formula  space group  experiment  method  remark  calculated VBM–CBM gap [eV]
CaSn3  #221  -  r²SCAN+rVV10  -  0.00
gallium germanium telluride (GaGeTe)  #166  -  DD-r²SCANH with spin-orbit coupling  -  0.86
SnNb2(CP3O12)(PO4)3  #146  -  r²SCANh  -  3.69
CsPrSe2  #166  -  HSE06 hybrid DFT  4f levels left out  2.58
CsBSe3  #14  -  DD-RSH-CAM with spin-orbit coupling  -  3.56
SiBr3F  Pnma  -  HSE06 hybrid DFT  -  5.79
Sr5Ti2N6  #15  -  HSE06 hybrid DFT  -  2.58
SrAg2GeS4  #23  SrAg2GeS4 (tetragonal Ag2BaGeS4 type, I-42m): band gap = 1.73 eV (powder, diffuse reflectance)  an optimally tuned hybrid with spin-orbit coupling  -  1.79